r²SCAN+U, scaled to measurement gives BeLiMgScSe₅Zn [Pm, monoclinic] (ion: Mn2+) an energy of Mn²⁺'s emission from r2SCAN+U of 1.73 eV.
r²SCAN predicts that the (11-20) surface of Mg3Pt5B [P-62m] (slab: large) has an adsorption energy of C by r2SCAN of 2.11 eV, an adsorption energy of O by r2SCAN of 0.00 eV and an adsorption energy of C less that of O by r2SCAN of 2.11 eV.
PBEsol ΔSCF, scaled to measurement gives CaLi₄N₆Si₂Sr₂ [Cm, monoclinic] (site: Sr) an estimated energy of Ce³⁺'s lowest 4f-5d absorption of 2.25 eV.
r²SCAN gives GaHf₃N [Cmcm, orthorhombic] a formation energy of -1.15 eV per atom.